{"compound": "monoclinic HfZrTiSe₆", "space_group": "#8", "system": "under uniaxial strain of +2% in the [100] direction", "method": "HSE06+D3", "mean atomic volume [A^3/atom]": 24.8}
{"compound": "orthorhombic Eu₂BiSb₂", "space_group": "#71", "system": "pressure: 1 GPa", "method": "DFT (PBEsol)", "unit-cell parameter a [Å]": 4.384, "unit cell dimension b [Å]": 7.627, "cell length c [Å]": 8.705, "D_calc [g/cm³]": 8.630, "avg. NN distance rNN [Å]": 3.163, "minimum distance from Eu to its nearest neighbors [Å]": 3.272}
{"compound": "tetragonal Ta₅Fe₄Co", "space_group": "#123", "method": "DFT (r2SCAN)", "net magnetization [μ_B/atom]": 0.58}
{"compound": "orthorhombic In₄GaB₂As₇", "space_group": "#44", "method": "MACE-MPA-0 (machine-learned potential)", "bulk modulus K [GPa]": 59}
{"compound": "monoclinic Sr₃TeS₆", "space_group": "#12", "method": "hybrid DFT (HSE06)", "D_calc [g/cm³]": 3.628, "avg. NN distance rNN [Å]": 2.607, "unit-cell parameter a [Å]": 12.15, "unit cell dimension b [Å]": 7.120, "cell length c [Å]": 7.269, "∠(a, c) of the conventional cell [°]": 122.0}
{"compound": "tetragonal CsRbAg₂Br₆", "space_group": "#123", "system": "ordered, space group P4/mmm, 33% unlike pairs", "method": "DFT (PBEsol)", "mean atomic volume [A^3/atom]": 30.1}
{"compound": "tetragonal AlTaNi₂", "space_group": "#123", "method": "MS2", "remark": "doubtful", "average band velocity magnitude at EF [10⁵ m/s]": 4.501}
{"compound": "triclinic Bi₂SnTeSe₄", "space_group": "#1", "method": "Hartree-Fock", "calculated VBM–CBM gap [eV]": 6.13}
{"compound": "Hf3Si2", "space_group": "P4/mbm", "method": "DFT (LDA)", "calculated VBM–CBM gap [eV]": 0.00}
{"compound": "Li2Ti7Nb6O30", "space_group": "P3", "system": "-4.5% uniaxial strain along [1-100]", "method": "DFT (r2SCAN)", "mean atomic volume [A^3/atom]": 11.5}
{"compound": "UFe3B2", "space_group": "P6/mmm", "system": "+1.5% biaxial strain in the (0001) plane", "method": "CHGNet 0.3.0 (machine-learned potential)", "mean atomic volume [A^3/atom]": 10.8, "expt.": "unstrained UFe3B2 (P6/mmm): volume 11.04 Å³/atom (diffraction)"}
{"compound": "trirutile Li₂TiF₆", "method": "GW (G₀W₀@HSE06)", "calculated VBM–CBM gap [eV]": 9.66}
{"compound": "BaSnO3", "space_group": "Pm-3m", "system": "at 12 GPa", "method": "rigid-ion Morse (force field)", "bulk modulus K [GPa]": 209, "expt.": "BaSnO3 (cubic, Pm-3m) at ambient pressure: bulk modulus 146 GPa (ceramic)"}
{"compound": "tetragonal CdSn₃O₄", "space_group": "#107", "method": "r2SCAN+D3(BJ)", "electron effective mass [mₑ]": 0.69}
{"compound": "hexagonal Zr₄SnC₂Se", "space_group": "#187", "system": "(0001) plane strained biaxially by -2.25%", "method": "SevenNet-l3i5 (machine-learned potential)", "mean atomic volume [A^3/atom]": 17.0}
{"compound": "rhombohedral LaFeO₃", "space_group": "#167", "method": "DFT (r2SCAN)", "remark": "doubtful: it includes the strain energy of another functional's geometry", "formation energy per atom [eV per atom]": -2.65, "expt.": "LaFeO3 (Pnma): formation enthalpy -1351 kJ/mol (compiled experimental thermochemistry)"}